Calculated properties

With DFT-LDA, we obtain for orthorhombic ordered Mo₀.₇₅W₀.₂₅S₂ in Imm2 (+0.5% uniaxial strain along [100]) a volume per atom of 16.9 Å3/atom.
In experiments on CrNiO4 (Cmcm), the volume is 11.57 Å³/atom (diffraction). Calculations on orthorhombic CrNiO₄ in Cmcm with GGA-PBEsol yield a volume per atom of 11.1 Å3/atom.